| formula | space group | experiment | method | E_g (r2SCAN+SOC) [eV] |
|---|---|---|---|---|
| Sb2O3 | C2/m | Sb2O3 (senarmontite, Fd-3m): band gap = 4.2 eV | r²SCAN + spin-orbit coupling | 3.22 |
| Li2C2N8·2H2O | P-1 | - | r²SCAN + spin-orbit coupling | 4.63 |
| Ag3PTe4 | Pmn21 | - | r²SCAN + spin-orbit coupling | 0.08 |
| F8Li4Zr | Pnma | - | r²SCAN + spin-orbit coupling | 6.94 |
| CrO4Zn | P21/c | - | r²SCAN + spin-orbit coupling | 2.42 |
| KAgSn2Cl6 | P1 | - | r²SCAN + spin-orbit coupling | 3.17 |
| ClPS5 | P1 | - | r²SCAN + spin-orbit coupling | 2.53 |
| WTe2 | P-6m2 | WTe2 (1T' monolayer, Pmn21): band gap = 0.06 eV (monolayer, film, doped, ARPES) | r²SCAN + spin-orbit coupling | 0.77 |
| AlBr4Li | I-4 | - | r²SCAN + spin-orbit coupling | 5.10 |
| O6Pb2Pd | Pnnm | - | r²SCAN + spin-orbit coupling | 0.70 |
| BBrF4Sr | Pmn21 | - | r²SCAN + spin-orbit coupling | 5.48 |
| Ba2Se8Ti3 | C2/m | - | r²SCAN + spin-orbit coupling | 0.51 |
| AlBiGa2O6 | C2/c | - | r²SCAN + spin-orbit coupling | 3.13 |
| AlCuSe4Sn | I-4 | AlCuSe4Sn (tetragonal): band gap = 1.9 eV | r²SCAN + spin-orbit coupling | 0.89 |
| In2Se5 | C2/c | - | r²SCAN + spin-orbit coupling | 1.37 |
| C12H20O2 | P21 | - | r²SCAN + spin-orbit coupling | 4.84 |